DFT results

ZnPd₃La₂Ge₄ (space group C222, No. 21), Sn_Ge (site 2 of 3), 1/12 substitution / optB88-vdW / average DOS within approximately ±0.4 eV of the Fermi level: 0.416 states/eV per atom
C11b AlCr₂ / r2SCAN meta-GGA / average DOS within approximately ±0.4 eV of the Fermi level: 0.719 states/eV per atom
Pt₂CoZr (space group I4/mmm, No. 139), (100) surface, film 3.9 angstroms in thickness / HSE06 hybrid DFT (remark: doubtful) / spin polarization near E_F: -3.72 %
NiPd₂Sc (space group P4/mmm, No. 123) / HSE06 hybrid DFT / average DOS within approximately ±0.4 eV of the Fermi level: 0.419 states/eV per atom / spin polarization near E_F: -60.99 % / maximum local spin moment: 0.681 Bohr magnetons
Sc2Au3Ag, (110) film, about 12 Å thick / SG4 / theoretical bandgap energy: 0.00 eV
alpha-UO₃ (space group P-3m1, No. 164), V_U[0], cell size N_atoms = 36 / PBEsol+SOC / total magnetic moment per cell: 5.924 Bohr magnetons / maximum local spin moment: 0.523 Bohr magnetons / maximum magnitude of the site-projected orbital moment: 0.048 Bohr magnetons
MgGa6Al (space group P4/mmm) / DFT (PBEsol) / bulk modulus: 60 GPa
delafossite CuScO₂ (space group R-3m, No. 166), Cd_Cu, 1/7 substitution / HSE06 hybrid DFT / theoretical occupied-unoccupied gap: 0.000 eV
Cu₂MgCa₂ (space group P-3m1, No. 164) / r2SCAN meta-GGA / average DOS within approximately ±0.4 eV of the Fermi level: 0.630 states/eV per atom
SnMnTl₂Te₄ (space group I-42m, No. 121) / HSE06 hybrid DFT (remark: not the ground state) / unit cell dimension a: 8.642 Å / cell parameter along the c axis: 7.160 Å / density: 6.788 g/cm^3 / average nearest-neighbor distance: 2.976 Å / shortest interatomic distance: 2.768 Å [measured: a = 8.45 Å]
Cu₃Pd (space group P6₃/mmc, No. 194), (0001) surface, film 8.4 angstroms in thickness / HISS (remark: doubtful) / average DOS within approximately ±0.2 eV of the Fermi level: 0.227 states/eV per atom
Ni₃Sr₂ (space group P-3m1, No. 164), (11-20) surface, film 8.1 angstroms in thickness / HSE06 hybrid DFT (remark: doubtful: it includes the strain energy of another functional's geometry) / γ_surf: 0.87 J/m2
Pt2Au (space group I4/mmm), (110) surface, 9.9 Å film / r²SCAN+SOC / electron work function: 5.58 eV
skippenite (Bi2Se2Te) (space group R-3m), Al substituting for Bi, 1 in 14 / r²SCAN+rVV10 / unit cell dimension a: 4.207 Å / cell parameter along the c axis: 29.77 Å / mean dopant–neighbour distance over the 6 closest atoms: 2.762 Å / relative change in mean atomic volume: -1.490 %
GeTe₂ (space group I-4, No. 82), Al_Ge, 1/10 substitution / DFT (PBEsol) / unit cell dimension a: 5.753 Å / cell parameter along the c axis: 11.25 Å / mean dopant–neighbour distance over the 4 closest atoms: 2.632 Å / relative change in mean atomic volume: -1.171 %
NbZr₃N₄ (space group R-3m, No. 166), (11-20) surface, film 4.8 angstroms in thickness / HSE06 hybrid DFT / electron work function: 3.06 eV
BaLa2Co (space group P-3m1) / mBEEF (remark: doubtful: it includes the strain energy of another functional's geometry) / formation energy: -0.05 eV/atom
GaPt₂Y₂ (space group P4/mbm, No. 127) / r2SCAN meta-GGA / theoretical bandgap energy: 0.00 eV
RbScO2 (space group I-42d), (110) surface, 4.2 Å film / DFT (PBEsol) / E_vac − E_VBM: 4.28 eV
Mg₂SiO₄ (space group Fd-3m, No. 227), Cd_Si, Cd doping level: 25% / DFT (PBEsol) / total magnetic moment per cell: 2 Bohr magnetons / maximum local spin moment: 0.385 Bohr magnetons
Tl₄LiF₅ (space group I4/m, No. 87), O_F (2-fold site), 1/15 substitution / DFT (PBEsol) (remark: doubtful: the moment doesn't fit the electron count, so bands are partly filled on this k-mesh) / total magnetic moment per cell: 0.704 Bohr magnetons / maximum local spin moment: 0.220 Bohr magnetons
Cu₂NiPt (space group I-4m2, No. 119), Co_Cu (site 1 of 2), Co doping level: 10% / r2SCAN meta-GGA (remark: doubtful: the average over energy may be far from the value at the Fermi level itself, and can even change the other way) / average DOS within approximately ±0.4 eV of the Fermi level: 0.814 states/eV per atom
MnW₃V₄ (space group P4/mmm, No. 123), (110) surface, film 4.2 angstroms in thickness / DFT (PBEsol) / γ_surf: 3.22 J/m2
B1 PbS, Ag_Pb, 1/16 substitution / HSE06 hybrid DFT (remark: doubtful: it includes the strain energy of another functional's geometry) / energy of substitution: 1.79 eV